DFT results

## orthorhombic VAsBr (No. 65)
GGA-PBEsol results
net moment: 0.00 μB/atom

## tetragonal La2Mn2O3Se2 (No. 139), -1% uniaxial strain along [100]
GGA-PBEsol results
net moment: 0.00 μB/atom

## Ti2TaMoCo8 (P3m1)
PBE+rVV10L results
net moment: 0.40 μB/atom

## tetragonal RuCoPtIr (No. 99), on the lattice of RuCoPtNi
GGA-PBE results
remark: doubtful
net moment: 0.30 μB/atom

## MnFe5 (P-3m1), -0.75% biaxial strain in the (0001) plane
GGA-PBEsol results
net moment: 1.88 μB/atom

## rhombohedral PtNi (No. 166)
PW91 results
net moment: 0.48 μB/atom
expt.: Ni0.5Pt0.5 (alloy, Fm-3m): saturation moment per atom 0.22 μB (average moment per atom)

## tetragonal ErCoAuB2 (No. 119), on the lattice of ErCoCuB2
GGA-PBE results
net moment: 0.50 μB/atom

## trigonal Ba3SrMn4O12 (No. 164)
HSE06 results
remark: not the ground state
net moment: 0.60 μB/atom

## rhombohedral Hf2Nb2CrC5 (No. 160)
GGA-PBE results
net moment: 0.17 μB/atom

## orthorhombic MnFePtNi (No. 65), at 1.5 GPa
LDA results
remark: doubtful
net moment: 0.81 μB/atom

## orthorhombic Cu2SeSO8 (No. 38), -3% biaxial strain in the (001) plane, other dimensions held
GGA-PBEsol results
net moment: 0.17 μB/atom

## trigonal TiMoN2 (No. 156), -1% biaxial strain in the (0001) plane
GGA-PBE results
net moment: 0.04 μB/atom